YbPO4 (I41/amd) by BEEF-vdW → formation energy -2.69 eV atom⁻¹ [experiment: formation enthalpy = -1937 kJ/mol (powder, 298 K, oxide-melt drop solution calorimetry)]
α-V2O5 (Pmmn) by BEEF-vdW → formation energy -2.29 eV atom⁻¹ [experiment: formation enthalpy = -373 kcal/mol (298 K)]
Cs4Ge(P2Se6)2 (Pca2_1) by optB86b-vdW → formation energy -0.58 eV atom⁻¹
ScNi (Pm-3m) by vdW-DF3-opt2 → formation energy -0.55 eV atom⁻¹ [experiment: formation enthalpy = -89.3 kJ/mol, or -0.463 eV per atom (give or take 0.024, by direct synthesis calorimetry)]
hexagonal Pr2O3 by vdW-DF3-opt2 → formation energy -3.50 eV atom⁻¹ [experiment: formation enthalpy = -1823.4 kJ/mol, or -3.7797 eV/atom (hexagonal, 298 K)]
Cs2Sb (Pnma) by PBEsol → formation energy -0.45 eV atom⁻¹
Gd(NO3)(OH)2 (P2_1) by r2SCAN+D4 → formation energy -1.64 eV atom⁻¹
OsAl2 (I4/mmm) by BEEF-vdW → formation energy -0.56 eV atom⁻¹
BaFe2Se3 (Pnma) by r2SCANh → formation energy -1.19 eV atom⁻¹
MnPSe3 (R-3) by LAK → formation energy -0.51 eV atom⁻¹
YAl2 (Fd-3m) by r2SCANh → formation energy -0.59 eV atom⁻¹ [experiment: formation enthalpy = -160 kJ/mol (give or take 0.026, at 298 K, by high-temperature Calvet calorimetry)]
HfPtSn (F-43m) by r2SCAN → formation energy -1.10 eV atom⁻¹